- simple cubic Sn: GGA-PBE cell volume per atom 29.3 Å³/atom [measured: Sn (I41/amd): volume = 27.05 Å³/atom (diffraction)]
- ε-FeSi (P213): GGA-PBE cell volume per atom 11.1 Å³/atom